DFT results

At the r2SCAN+U level, LiNiPO4 [Cmcm] shows a bandgap pressure coefficient αP of 22.5 meV/GPa, a computed band-gap deformation potential dE_g/d ln V of -3.01 eV, a computed direct-gap volume deformation potential aV of -3.38 eV, a relative change in magnetic moment per unit volumetric strain, (dM/M)/(dV/V) of 0.00 and a bulk modulus of elasticity of 134 GPa. In the lab, LiNiPO4 (Pnma) shows a bulk modulus of 94 GPa (powder, synchrotron XRD in a diamond anvil cell to 39.7 GPa).
According to r²SCAN, cubic La2Tc2O7 [Fd-3m] has a DOS effective mass md* of the conduction band of 3.1 m_e, an electron effective density of states (Nc) at 300 K of 1.4e+20 cm^-3, an energy distance to the next-lowest conduction band with the same spin orientation of 0.00 eV, an effective hole mass of 4.0 m_e, a hole DOS mass mdh of 3.6 m_e and an effective density of states at the valence band edge at 300 K of 1.7e+20 cm^-3.
At the HSE06 level, orthorhombic Sb3As [Pmm2] shows a computed band gap of 0.00 eV.
At the r²SCAN level, orthorhombic PdIr2S4 [Pnma] shows a me* of 0.95 m_e.
At the r2SCAN+rVV10 level, rhombohedral Tl3Y3NpS8 [R-3m] shows a ΔHf of -1.74 eV per atom.
According to r²SCAN, tetragonal Pd9Au2Sn [P4/mmm] has a product of resistivity and electron mean free path along the least favourable axis of 14.7 ×10⁻¹⁶ Ω m².
At the r²SCAN level, cubic Nb6AlSb [Pm-3] shows an electronic density of states at the Fermi level N(EF) of 1.13 per eV per atom.
At the r²SCAN level, orthorhombic Na2ZnGe [Cmcm] shows a V/N of 22.9 Å³ per atom. Experiment gives it a volume of 23.45 Å³/atom (167 K, diffraction).